DFT results

Within DFT (PBEsol), AgGaSeSO8 (No. 12) (C2/m ordering, 0% unlike pairs) is found to have a median energy of the optical transitions of 8.999 eV and an energy relative to the Cm order of 0.956 meV/atom.
Within B3LYP, Sn3P4 (P-43m) is found to have a volume of 26.8 Å³/atom.
Within AM05, SrGaP2O8 (No. 12) (remark: doubtful: it includes the strain energy of another functional's geometry) is found to have a formation energy of -2.21 eV/atom.
BaNiO2 (No. 63) ((100) biaxial strain, ε = +2.4%) was studied in rigid-ion Morse (force field) (remark: doubtful: it relaxed to a cell whose proportions differ from the given one's by over 8%), where its energy relative to the unstrained cell equals 7.367 meV/atom and its mean in-plane stress, positive in tension equals 2.730 GPa.
Within HSE06 hybrid DFT, Mn2CoInN (P4/mmm) (+1% biaxial strain in the (001) plane) is found to have a net magnetic moment of 1.55 μB/atom.
In the lab, CO2 (Pa-3) shows a Poisson's ratio of 0.26 (80 K). In the lab, CO2 (solid, Pa-3) shows a Young's modulus of 13.12 GPa (80 K). Within DFT-LDA, CO2 (Pbcn) is found to have a shear modulus (Hill average) of 4.53 GPa, a Young's modulus (Hill average) of 12.28 GPa and a Poisson's ratio (Hill average) of 0.356.
Within rev-vdW-DF2, Pb2HgS2I2 (No. 12) is found to have a bulk modulus of 23 GPa.
ilmenite-type nickel titanium trioxide (-2% [0001] uniaxial strain) was studied in rigid-ion Morse (force field), where its energy relative to the unstrained cell equals 3.368 meV/atom and its uniaxial stress, positive in tension equals -5.195 GPa.
As measured, SrCuSF (P4/nmm) has a band gap of 3.1 eV. SrCuSF (No. 129) was studied in M08-SO, where its theoretical smallest direct gap equals 5.364 eV and its median energy of the optical transitions equals 10.57 eV.
Ti4SnC2Se (No. 187) was studied in r2SCAN+rVV10, where its density of states within about 0.2 eV of the Fermi level equals 0.431 states/eV per atom.
Within DFT (PBEsol), ordered Na0.8K0.2I (No. 166) (keeping the Na4AgI5 lattice) is found to have a hole mass (harmonic mean over directions) of 0.918 m_e.
rhombohedral chromium sesquiselenide ((0001) biaxial strain, ε = -2%) was studied in SevenNet-l3i5 (machine-learned potential), where its energy relative to the unstrained cell equals 5.374 meV/atom and its mean in-plane stress, positive in tension equals -2.112 GPa.
CaAs (No. 225) was studied in PET-MAD-S 1.6 (machine-learned potential), where its energy relative to the P-62m structure equals 333.5 meV/atom.
NbMoSe4 (P-3m1) (+1.5% uniaxial strain along [11-20]) was studied in r2SCAN+D3(BJ), where its lattice constant a equals 3.381 Å, its lattice constant c equals 25.75 Å, its density equals 6.514 g/cm³, its mean distance to the nearest neighbour equals 2.557 Å, its shortest distance from Mo to its first shell of neighbours equals 2.537 Å and its longest distance from Mo to its first shell of neighbours equals 2.552 Å.
ordered ZnGa0.5Al0.5 (No. 12) ((001) biaxial strain, ε = -1.2%) was studied in PET-MAD-S 1.6 (machine-learned potential), where its volume equals 15.3 Å³/atom.
Within HSE06 hybrid DFT, PbBeSSe (No. 8) is found to have a theoretical band gap of 1.23 eV.